Simulation summary

[r2SCAN] NaLi₃(SO₄)₂ (space group No. 143): volume = 11.0 Å³ per atom
[r2SCAN] Nb₃MoC₄ (space group No. 166): volume = 11.0 Å³ per atom
[r²SCAN+rVV10] ordered Rb₀.₅K₁.₅S₃ (space group No. 8): volume = 27.1 Å³ per atom
[vdW-DF3-opt2] Bi2CdPdO6 (space group R3): volume = 13.8 Å³ per atom
[r2SCAN] KPb(CO₃)F (space group No. 187): volume = 16.7 Å³ per atom
[r2SCAN] KRu2B2 (space group I4/mmm): volume = 18.3 Å³ per atom
[PBEsol] CaZnSb2 (space group P4/nmm): volume = 24.5 Å³ per atom
[r2SCAN] Au₄Hg₂Pb (space group No. 166): volume = 21.8 Å³ per atom
[r2SCAN] YbIr (space group Pm-3m): volume = 18.9 Å³ per atom [experiment: volume = 18.73 Å³/atom (diffraction)]
[r²SCAN+D4] CuI (space group No. 67): volume = 27.1 Å³ per atom [experiment: CuI (F-43m): volume = 27.74 Å³/atom (diffraction)]
[r2SCAN] Y₅Al₂Sb (space group No. 63): volume = 27.7 Å³ per atom
[r2SCAN] Cu₃S₂ (space group No. 194): volume = 15.8 Å³ per atom
[r²SCAN+rVV10] Ca₃S₂Br₂ (space group No. 166): volume = 26.5 Å³ per atom
[r2SCAN] Ti3NbGa2 (space group P-3m1): volume = 16.1 Å³ per atom
[r2SCAN] Rb₂KPOS₃ (space group No. 8): volume = 26.7 Å³ per atom
[r2SCAN] La3Th5P8 (space group C2/m): volume = 26.1 Å³ per atom
[vdW-DF-cx] As2TeSe2 (space group R-3m): volume = 23.9 Å³ per atom
[r²SCAN+rVV10] Na₂SbAsSe₄ (space group No. 2): volume = 26.6 Å³ per atom
[HSE06+D3] Ba₂O(CN₂) (space group No. 166): volume = 19.7 Å³ per atom
[r²SCAN+rVV10] CeCl₂F₂ (space group No. 139): volume = 27.4 Å³ per atom
[r2SCAN] Ag4TeS7 (space group Pm): volume = 21.3 Å³ per atom
[r²SCAN+rVV10] Tl₂(IO₃)₃ (space group No. 2): volume = 16.9 Å³ per atom
[PBE] VRe₂B₄ (space group No. 71): volume = 9.2 Å³ per atom
[r²SCAN+rVV10] RbLuHfO₄ (space group No. 10): volume = 17.6 Å³ per atom